Q: What does vdW-DF-cx give for Co$_2$NiCu (#44) (+3.6% shear strain between [100] and [010])?
A: The electronic DOS in a window of about ±0.2 eV centered on the Fermi energy is 1.100 states/eV per atom, the average electron speed at the Fermi level is 2.526 10⁵ m/s, the spin polarization near the Fermi level is -70.35 % and the maximum site-projected spin moment is 1.576 μB.

Task: estimate the PET-OMAD-S (machine-learned potential) result for GeBiInTe4 (I-4m2).
Answer: cell volume per atom 31 A^3/atom

Q: What does DFT (PBEsol) give for rock-salt ZnTe?
A: The cell volume per atom is 23 A^3/atom.
In the lab, ZnTe (F-43m) shows a volume of 28.22 Å³/atom (diffraction).

Q: What does DFT (PBEsol) give for FeCo$_3$ (#25) (-1% biaxial strain in the (001) plane)?
A: The magnetization M is 1.7 μB/atom.

Q: What does DFT (PBE) give for BaMgSTe (#160)?
A: The unit-cell edge length a is 4.390 Å, the lattice constant c is 21.47 Å, the calculated density is 4.467 g/cm^3 and the mean NN distance is 2.976 Å.

Task: estimate the DFT-LDA result for AgIn (#156) (-0.8% uniaxial strain along [0001]).
Answer: average electron speed at the Fermi level 9.168 10⁵ m/s

Task: estimate the DFT (PBE) result for Sn$_2$SSe (#25) (+1% biaxial strain in the (001) plane).
Answer: strain energy per atom 1.317 meV/atom and average in-plane stress (σ$_{xx}$ + σ$_{yy}$)/2 (tensile > 0) 0.849 GPa

Q: What does DFT (PBE) give for ZrSi$_2$CGe$_2$ (#8)?
A: The ΔE$_f$ is 0.1 eV/atom.

Task: estimate the DFT-LDA result for monoclinic Cr3Se4 (C2/m) (+1.6% uniaxial strain along [010]).
Answer: electronic DOS in a window of about ±0.2 eV centered on the Fermi energy 0.333 states/eV per atom, spin polarization near the Fermi level 90.17 % and maximum site-projected spin moment 3.736 μB
Measurements on unstrained Cr3Se4 (C2/m) find an ordered moment of 4 μB (for Cr, 4.2 K, Cr I site).

Q: What does GW (G₀W₀@LDA) give for wurtzite GaN (P63mc) (on the lattice of AlN)?
A: The theoretical band-gap energy is 3.9 eV.
Experimentally, unstrained GaN (wurtzite, P63mc) has a band gap of 3.4 eV (optical).

Q: What does GFN1-xTB (tight binding) give for In$_5$NP$_3$As (#1) (P1 order)?
A: The bulk modulus B is 63 GPa.

Task: estimate the DFT (PBEsol) result for LiZn$_2$O$_3$ (#15) (-1.6% uniaxial strain along [010]).
Answer: strain energy per atom 0.701 meV/atom and uniaxial stress σ (positive in tension) -1.723 GPa

Task: estimate the DFT (PBE) result for Fe$_3$CuSbP (#26).
Answer: ΔE$_f$ 0.0 eV/atom

Q: What does DFT (PBE) give for Al$_3$P$_2$As (#156) (+0.5% uniaxial strain along [0001])?
A: The static relative permittivity is 11.

Q: What does DFT (PBEsol) give for cubic NbC?
A: The cell volume per atom is 11 A^3/atom.
In the lab, it shows a volume of 11.16 Å³/atom (diffraction).

Task: estimate the DFT (PBE) result for BeCd$_2$Se$_2$Te (#156).
Answer: lowest zone-center optical phonon frequency (negative if imaginary) 30.91 cm^-1